DFT results

We ran PBE on CsK3Se6 (Cm) and found that its average volume per atom is 34.2 Å^3/atom. When Fe1 O3 Ti1 (R-3) is measured, the volume is 10.53 Å³/atom (diffraction). When rhombohedral Fe1 O3 Ti1 (R32, No. 155) is calculated with PBE, the average volume per atom is 10.5 Å^3/atom. We ran PBEsol on orthorhombic ordered ZrSn0.5Ge0.5O4 (Immm, No. 71) and found that its average volume per atom is 11.8 Å^3/atom. We ran PBE on triclinic Al2 Ga1 In1 N12 Sc8 (P-1, No. 2) and found that its average volume per atom is 11.0 Å^3/atom. We ran PBEsol on tetragonal Cu4 S4 Ti1 (I-42m, No. 121) and found that its average volume per atom is 16.8 Å^3/atom. We ran optB88-vdW on CaSiTe3 (R3m) and found that its average volume per atom is 30.5 Å^3/atom. We ran PET-OMAD-S (machine-learned potential) on Al6P2Sb3As (Cm) and found that its average volume per atom is 24.8 Å^3/atom. Experimentally, Li1 Mn1 O4 V1 (Cmcm) has a volume of 11.45 Å³/atom (297 K, diffraction). When orthorhombic Li1 Mn1 O4 V1 (Cmcm, No. 63) is calculated with r2SCAN (remark: not the ground state), the average volume per atom is 11.2 Å^3/atom. When K4AgAuBi2 (C2/m) is calculated with MACE-MPA-0 (machine-learned potential), the average volume per atom is 36.4 Å^3/atom. We ran PBEsol on Al2Ga4P3As3 (P1) and found that its average volume per atom is 21.4 Å^3/atom. We ran PET-MAD-S 1.6 (machine-learned potential) on cubic ordered Al0.25Ga0.75P (P-43m, No. 215) and found that its average volume per atom is 20.3 Å^3/atom. Experimentally, NiCrO4 (Cmcm) has a volume of 11.57 Å³/atom (diffraction). When NiCrO4 (C2/m) is calculated with LDA, the average volume per atom is 9.5 Å^3/atom. We ran PET-OMat-S (machine-learned potential) on BiRuO3 (R3c) and found that its average volume per atom is 12.4 Å^3/atom. When triclinic ordered Al0.5Ga0.5B5N5As (P1, No. 1) is calculated with r²SCAN+D3(BJ), the average volume per atom is 12.4 Å^3/atom. When CdTe (F-43m) is measured, the volume is 34.01 Å³/atom (diffraction). When wurtzite CdTe (P63mc) is calculated with SevenNet-l3i5 (machine-learned potential), the average volume per atom is 36.4 Å^3/atom. Experiment gives HfN (Fm-3m) a volume of 11.53 Å³/atom (diffraction). When rocksalt hafnium(III) nitride (Fm-3m, No. 225) is calculated with AM05, the average volume per atom is 11.3 Å^3/atom.